Calculated properties

At the HSE06 level, Sr2Ta2O7 (Cmc21) shows a computed minimum direct band gap of 4.49 eV. In experiments on Sr2Ta2O7 (Cmcm), the band gap is 4.5 eV.

According to HSE06, NaLi2Sr2GaAs2Te2 (P2_1/c, no. 14) has a computed minimum direct band gap of 1.90 eV and a computed band-gap energy (incl. SOC) of 1.75 eV.

According to HSE06, Si7N8 (Imm2, no. 44) has a computed minimum direct band gap of 3.11 eV.

At the HSE06 level, Cs3ZnF5 (I4/mcm, no. 140) shows a computed minimum direct band gap of 6.48 eV.

At the HSE06 level, AgScV2O7 (P21/c) shows a computed minimum direct band gap of 4.43 eV, a mass per unit volume of 3.63 g/cc and an energy relative to the most stable decomposition products of 35 meV atom⁻¹.

According to HSE06, HgOS (P1, no. 1) has a computed minimum direct band gap of 2.85 eV.

According to HSE06, K2O2 (P-62m, no. 189) has a computed minimum direct band gap of 4.09 eV.

At the r2SCAN level, TiV2O4 (Fd-3m, no. 227) shows a computed minimum direct band gap of 0.87 eV.

According to r²SCAN+U, FeAl2O4 (I4_1/amd, no. 141) has a computed minimum direct band gap of 2.97 eV.

At the HSE06 level, Ca4CuB3N6 (Im-3m, no. 229) shows a computed minimum direct band gap of 2.46 eV.

According to HSE06, DyIn3O6 (I2_12_12_1, no. 24) (remark: 4f levels left out) has a computed minimum direct band gap of 3.15 eV and a computed band-gap energy (incl. SOC) of 3.12 eV.

At the r2SCAN level, Ca2Ge7O16 (P-4b2, no. 117) shows a computed minimum direct band gap of 3.89 eV. As measured, Ca2Ge7O16 (P-4b2) has an optical gap of 5.5 eV (powder, diffuse reflectance).

According to HSE06, Al26O38(O2) (C2/m, no. 12) has a computed minimum direct band gap of 4.87 eV.

At the HSE06 level, KAcS2 (R-3m, no. 166) shows a computed minimum direct band gap of 3.95 eV and a computed band-gap energy (incl. SOC) of 3.72 eV.

At the r²SCAN+U+rVV10 level, NaNi2ScO6 (C2/m, no. 12) shows a computed minimum direct band gap of 1.82 eV.

According to HSE06, GdBO3 (R-3c, no. 167) has a computed minimum direct band gap of 6.85 eV.

According to HSE06, CdZn3Te4 (I-42m) has a computed minimum direct band gap of 2.07 eV.

According to HSE06, Ba2Sr2ZrW3O6N6 (C2, no. 5) has a computed minimum direct band gap of 1.64 eV and a computed band-gap energy (incl. SOC) of 1.61 eV.

According to HSE06, CsRb3Cd4Cl12 (Im-3) has a computed minimum direct band gap of 3.45 eV and a computed band-gap energy (incl. SOC) of 3.44 eV.

At the HSE06 level, MgCdZn2S4 (P-4m2, no. 115) shows a computed minimum direct band gap of 3.07 eV and a computed band-gap energy (incl. SOC) of 3.05 eV.

According to HSE06, GeS (Pmmn, no. 59) has a computed minimum direct band gap of 1.68 eV and a computed band-gap energy (incl. SOC) of 1.11 eV. When GeS (Pnma) is measured, the smallest direct gap is 1.6 eV (single crystal, room-temperature absorption) and the band gap is 1.6 eV.

According to HSE06, Li2AuSc2O4Cl (R-3m, no. 166) has a computed minimum direct band gap of 3.24 eV and a computed band-gap energy (incl. SOC) of 2.98 eV.

At the HSE06 level, YMgAlSiO6 (Ibca) shows a computed minimum direct band gap of 6.41 eV and a computed band-gap energy (incl. SOC) of 6.34 eV.

At the HSEsol level, ordered Mg0.75Zn0.25S (I-42m, no. 121) shows a computed minimum direct band gap of 4.12 eV, a mass per unit volume of 2.56 g/cc and an energy relative to the most stable decomposition products of 56 meV atom⁻¹.